Simulation summary

Pt2Al in Pnma, #62; DFT-r2SCAN; modulus of rigidity (G): 65 GPa; elastic modulus (E): 178 GPa
Sc3Zn in Pm-3m, #221; DFT-r2SCAN (remark: with most of the surface rearranged); weighted surface energy of the Wulff shape: 1.164 J/m^2; flatness of the Wulff construction: 1; equilibrium crystal shape (ECS) elongation: 1; particle sphericity from the Wulff construction: 0.96; formation energy ΔEf for a 5 nm crystallite: 0.094 eV/atom
RbTaSBr4 in C2, #5, element: Li; the filling of voids (r2SCAN+rVV10); incorporated Li content x (atoms/f.u.): 2
Tb2Ni2Sn in Immm, (010) surface, no spin; DFT-r2SCAN; surface energy σ: 1.3 J/m^2
ordered Sr0.25Ca3.75Al6O13 in R3m, #160; DFT-r2SCAN; mean atomic volume: 15 Å3/atom
ordered AgGaSe1.5S0.5 in C2, #5; the study of doping limits (r2SCAN, against HSE06's band edges); n-type dopability limit below the conduction-band minimum (CBM): 0.36 eV; p-type Fermi level limit above Ev: -0.16 eV
Rh4AlGe3(10-11) surface in R3, #146; DFT-r2SCAN; surface energy σ: 1.3 J/m^2
Cu2CdO4 in I41/a, #88; DFT-r2SCAN; density ρ: 6.76 g/cm3; decomposition energy (negative if stable): -65 meV per atom; E_coh: 3.76 eV/atom
PrSF in P4/nmm, #129; G0W0 with the Wannier-Mott model (from r2SCAN) (remark: with the binding by the Wannier-Mott model; 4f levels left out); calculated optical band gap (G0W0-BSE): 2.81 eV [experimental value: optical gap = 2.6 eV (tetragonal, PbFCl type, diffuse reflectance)]
BiMoO4 in Pna21, #33; DFT-r2SCAN; density ρ: 7.58 g/cm3; decomposition energy (negative if stable): 53 meV per atom; E_coh: 5.00 eV/atom; density of states at the Fermi energy: 0.24 per eV per atom
CoNi7Si8 in P-1, #2, He_i; DFT-r2SCAN; interstitial helium binding energy: -3.94 eV; V(host + one He atom) − V(host): 7.1 Å3; change in the cell's net magnetic moment due to a single helium interstitial: 0.00 μ_B
K2ZrO3 in Pnma; DFT-HSE06; calculated lowest direct bandgap: 5.29 eV; calculated band-gap energy (incl. SOC): 5.29 eV
TaSe4(110) surface in P4/mcc, #124; DFT-r2SCAN; workfunction: 4.1 eV
RbSnS4(001) surface in P21/c, #14; r2SCAN+rVV10; surface energy σ: 0.3 J/m^2
Mg2CdSe3 in P63mc, #186; r2SCAN+rVV10; net spin moment: 0.0 μB per atom
chalcopyrite CdGeAs2 in I-42d; r2SCAN+rVV10, for its lowest face; specific surface energy: 0.70 J/m^2; surface ionization energy: 5.25 eV
L12 ScAl3 in Pm-3m, #221; DFT-PBEsol; density ρ: 3.10 g/cm3; decomposition energy (negative if stable): -100 meV per atom; density of states at the Fermi energy: 0.32 per eV per atom [experimental value: density = 3.032 g/cm³ (X-ray density)]
alpha-BaZn2As2, face: (1 0 0); r2SCAN+rVV10, with faces that a learned potential relaxed and DFT didn't; nanoparticle formation energy ΔEf at a size of 5 nm, using slab models relaxed only with a machine-learned interatomic potential: -0.702 eV/atom
ZrTa2C3 in Immm; DFT-r2SCAN; density ρ: 11.60 g/cm3; decomposition energy (negative if stable): 11 meV per atom; E_coh: 8.22 eV/atom; density of states at the Fermi energy: 0.27 per eV per atom
MoSi2-type Zr2Pd; DFT-r2SCAN; mean atomic volume: 20 Å3/atom [experimental value: volume = 19.87 Å³/atom (diffraction)]
ordered Hg0.6Cd0.4 in Fdd2, #43; r2SCAN+rVV10; net spin moment: 0.0 μB per atom
Sm2Se2S in Pnma, #62; r2SCAN+rVV10; formation energy: -2.3 eV/atom
BiSe2 in C2/m, #12; r2SCAN+D4; formation energy: -0.3 eV/atom
Zr4Al3Ge in Pmm2, #25; DFT-r2SCAN; net spin moment: 0.0 μB per atom